DFT results

CaRh2Al2 in P4/mbm, #127; r²SCAN; volume 16.1 Å^3/atom
Cs4AmO6 in R-3c; r²SCAN; volume 24.1 Å^3/atom
Ba4Ag in Pm-3m, #221; r²SCAN; volume 59.2 Å^3/atom
PuRuAsH2 in Cmcm, #63; r²SCAN; volume 12.4 Å^3/atom
K3AgCu2F9 in P-3m1, #164; r²SCAN; volume 14.0 Å^3/atom
La3Rh2Si3 in Cmcm, #63; r²SCAN; volume 22.4 Å^3/atom
CuAu5In2 in Pbam; r²SCAN; volume 17.9 Å^3/atom
RbMgUTe3 in P21/m, #11; r²SCAN+rVV10; volume 38.3 Å^3/atom
Ta6MoFe5 in Cmmm, #65; r²SCAN; volume 14.7 Å^3/atom
tin disulfide in Ibam, #72; r²SCAN+rVV10; volume 29.0 Å^3/atom
K2Sc2PuS6 in C2/m, #12; r²SCAN+rVV10; volume 25.6 Å^3/atom
PrAuSb2 in P4/nmm; r²SCAN+rVV10; volume 25.4 Å^3/atom
Ba3Y2F12 in P4/mbm, #127; r²SCAN; volume 15.7 Å^3/atom
MnFeTi2O6 in P1, #1; r²SCAN+U; volume 10.8 Å^3/atom
NiCuSn in P42/mmc, #131; r²SCAN; volume 16.1 Å^3/atom
LiNpMo2O8 in C2, #5; r²SCAN+U; volume 13.2 Å^3/atom
Mg2Pd3Sb2 in R3m, #160; r²SCAN; volume 18.8 Å^3/atom
Co2FeCl6 in Ibam, #72; r²SCAN+U+rVV10; volume 25.6 Å^3/atom
Sr8InGa2 in C2/m, #12; r²SCAN; volume 39.4 Å^3/atom
Sr2MnPt3As4 in P-4m2; r²SCAN; volume 20.1 Å^3/atom
K2TcI2Cl4 in C2/m, #12; r²SCAN+rVV10; volume 30.4 Å^3/atom
Rb3Ba2PuO6 in C2/m; r²SCAN+U; volume 20.3 Å^3/atom
K2LiTaSe4 in Fddd, #70; r²SCAN+rVV10; volume 29.8 Å^3/atom
SrAg2MgCl6 in R3, #146; r²SCAN+rVV10; volume 24.5 Å^3/atom
Ti3Al2 in R-3m; r²SCAN; volume 16.5 Å^3/atom
BaSn5 in Immm; r²SCAN; volume 31.0 Å^3/atom
Ti5Co4Pd in P4/mmm; r²SCAN; volume 13.8 Å^3/atom
CaMn2Bi2 in P-3m1; r²SCAN+rVV10; volume 27.7 Å^3/atom
Mn5Ge3Br16 in Cm, #8; r²SCAN+U+rVV10; volume 27.8 Å^3/atom
K2Th(AsO4)2 in P21/c, #14; r²SCAN; volume 15.2 Å^3/atom [lab value: volume 15.03 Å³/atom (293 K, diffraction)]
Cr2NiIr8 in C2/m; r²SCAN; volume 13.6 Å^3/atom
YRhGe in Pnma, #62; r²SCAN; volume 18.7 Å^3/atom